Simulation summary

[r2SCAN] KScSe₂ (R3̄m): E_form = -1.88 eV per atom
[r2SCAN+rVV10] chalcopyrite AgInSe2 (I-42d): E_form = -0.50 eV per atom; vs measured: formation enthalpy -241.8 kJ/mol, or -0.6265 eV/atom
[r2SCAN] rhodochrosite (manganous carbonate): E_form = -1.74 eV per atom; vs measured: formation enthalpy -208.6 kcal/mol (crystalline)
[r2SCAN] Ti₂VC₃ (Immm): E_form = -0.83 eV per atom
[r2SCAN] ScCoB4 (Pbam): E_form = -0.65 eV per atom
[r2SCAN] Cu₂ZnSnTe₃Se (P1): E_form = -0.32 eV per atom
[r2SCAN] Hf₃ZnSi₃ (C2/m): E_form = -0.68 eV per atom
[HSE06] LuZn₃As₃ (P6₃/mmc): E_form = -0.63 eV per atom
[LDA] Y₄Mg₃Ir₂ (P2/m): E_form = -0.46 eV per atom
[r2SCAN] Ti₄GaN₂ (Cmcm): E_form = -1.38 eV per atom
[HSE06+D3] SiSe2 (P21/c): E_form = -0.49 eV per atom; vs measured: SiSe2 (Ibam): formation enthalpy -180 kJ/mol, or -0.61 eV/atom (298 K, thermochemical tables)
[r2SCAN+rVV10] Cu3In3O8 (P21/c): E_form = -1.34 eV per atom
[r2SCAN] Ag₂Mo₃Te₃O₁₆ (C2): E_form = -1.47 eV per atom
[r2SCAN] Ni₈AlSi₂ (R3̄c): E_form = -0.41 eV per atom
[r2SCAN] NaSi2N3 (Cmc21): E_form = -1.22 eV per atom
[HSE06] AgClF (C2/c): E_form = -0.76 eV per atom
[r2SCAN] Sc₂GeP (I4₁/amd): E_form = -1.13 eV per atom
[r2SCAN+U] TlMn2S4 (P2/m): E_form = -0.62 eV per atom
[r2SCAN+rVV10] Ba(SH)Br (P6₃mc): E_form = -1.62 eV per atom
[r2SCAN] perchlorate of potash (Pnma): E_form = -0.71 eV per atom; vs measured: formation enthalpy -433.5 kJ/mol (orthorhombic, 298 K)
[r2SCAN+rVV10] LuBiO3 (R3c): E_form = -2.59 eV per atom
[r2SCAN+rVV10] indium(II) sulfide (P6₃/mmc): E_form = -0.69 eV per atom; vs measured: InS (Pnnm): formation enthalpy -0.716 eV/atom (298 K)
[r2SCAN] BaSn₂ (P3̄m1): E_form = -0.70 eV per atom
[r2SCAN] SrLa₂Se₄ (I4̄2d): E_form = -2.36 eV per atom